Simulation summary

Formula, Space group, System, observed, Theory, Remark, Result
MoRuNi₂, #139, -, -, WC, -, volume 12.4 Å³ per atom
double perovskite MgLa₂GeO₆, -, uniaxial strain ε = +2% along [112̄0], -, PBEsol, -, "energy relative to the unstrained cell 3.220 meV/atom; uniaxial stress, positive in tension 4.554 GPa"
Ba₂Rh, #164, -, -, r²SCAN, -, lowest optical phonon at the zone centre (negative if imaginary) 37.61 cm⁻¹; resistivity from phonons at 300 K (in the basal plane) 52.68 μΩ cm; resistivity from phonons at 300 K (along c) 47.10 μΩ cm; electron-phonon coupling constant λ 0.359; electrons' mean free path at 300 K 5.513 nm
H4SnP2F2, C2/m, -3% biaxial strain in the (001) plane, -, PET-OMAD-S+D3(BJ) (machine-learned potential), -, volume 13.2 Å³ per atom
RbNaMgO₂, #15, at a pressure of 20 GPa, -, r²SCAN, -, longest distance from Mg to its first shell of neighbours 1.920 Å; change in volume -19.25 %
FeCu2Ga4, I4/mmm, "-3% biaxial strain in the (100) plane, other dimensions held", -, HSE06, -, computed band gap 0.00 eV
SnGeSi₂O₈, #10, -, -, PBEsol, -, static dielectric constant 12.7
La₂Ti₂SiO₉, #12, -, -, HISS, -, computed band gap 5.15 eV
MgSc₃Pd₂, #123, -, -, PET-MAD-S 1.6 (machine-learned potential), -, bulk modulus 66 GPa
LiClF₂, #166, -, -, HSE06+BSE, -, binding energy of the lowest direct exciton 2.836 eV
ordered Mg₀.₄Zn₀.₆O, #119, -2% biaxial strain parallel to (001), -, r²SCAN, -, mean lattice thermal conductivity at 300 K 30.09 W/(m K); lattice thermal conductivity across the c axis at 300 K 35.55 W/(m K); mean lattice thermal conductivity at 300 K with a single isotope of each element 32.43 W/(m K)
chalcopyrite AgAlS₂, -, uniaxial strain ε = +1% along [001], unstrained AgAlS2 (I-42d): volume = 20.80 Å³/atom (diffraction), PET-OMAD-S (machine-learned potential), -, volume 20.7 Å³ per atom
Ag2BiSbSe4, P2/m, -, -, MACE-MPA-0 (machine-learned potential), -, formation energy -0.24 eV per atom
CrNi₄, #87, in the MoNi₄ lattice, -, HSE06, without LO-TO splitting, highest zone-center phonon 248 cm⁻¹
A15 Fe, -, -, "Fe (γ (fcc)): ordered moment = 0.7 μB (for Fe, precipitates in fcc copper, 1.5-4.6 K, neutron diffraction)", r²SCAN, -, density of states within about 0.2 eV of the Fermi level 0.765 states/eV per atom; largest spin moment on one atom 2.819 μB
pyrochlore Lu₂Ti₂O₇, -, at a pressure of 1.5 GPa, -, PBEsol, -, computed smallest direct gap 2.624 eV
Ta₃W₂Mo, #123, -, -, r²SCAN, -, lattice constant a 3.224 Å; lattice constant c 9.659 Å; density 16.64 g/cm³; mean distance to the nearest neighbour 2.788 Å
HgGaSTe, P-3m1, -, -, HSE06+D3(BJ), -, lowest optical phonon at the zone centre (negative if imaginary) 16.74 cm⁻¹
ordered Sn₀.₂₅Si₀.₇₅, #156, -, -, PBEsol, -, lowest optical phonon at the zone centre (negative if imaginary) 38.54 cm⁻¹
VHf2NbC4, Cmmm, -, -, PET-MAD-S 1.6 (machine-learned potential), -, bulk modulus 243 GPa
InGaAsP, #115, uniaxial strain ε = +1.5% along [001], -, PBEsol, without LO-TO splitting, highest zone-center phonon 340 cm⁻¹
Mg₂Mn₂S₃Se, #160, -, -, r²SCAN, not the ground state, magnetic moment 1.25 μB per atom
CdBe₅S₅Se, #156, -, -, HSEsol, -, computed smallest direct gap 2.850 eV; hole mass (harmonic mean over directions) 0.638 m_e
Mg₄Au₄AlGa₃, #215, -, -, r²SCAN, -, volume 19.8 Å³ per atom